ilmenite LiNbO3 (pressurized to 8 GPa) was studied in PBEsol (remark: without LO-TO splitting), where its highest optical phonon frequency at Γ equals 792 cm⁻¹. When LiNbO3 (R-3) at ambient pressure is measured, the highest zone-centre phonon is 738 cm⁻¹ (powder, Raman scattering). Within PET-OMAD-S (machine-learned potential), PbGeSi4N8 (R3m) is found to have a volume of 10 Å³ per atom. PbSnSSe (C2) was studied in HSE03 (remark: doubtful: it includes the strain energy of another functional's geometry), where its ΔE vs. P2/m order equals -10.36 meV per atom. Within PET-MAD-S 1.6+D3(BJ) (machine-learned potential), BaAlGeH (P3m1) is found to have a ΔH_f of -0.7 eV/atom.